DFT results

According to DFT (r2SCAN), WV2Cr [P4mm] has a V/N of 13.4 Å^3/atom.

According to PET-OMat-S (machine-learned potential), α-trisilicon tetranitride ((112̄0)-plane biaxial strain: +3%) has a V/N of 11.1 Å^3/atom. Experimentally, unstrained Si3N4 (P31c) has a volume of 10.49 Å³/atom (diffraction).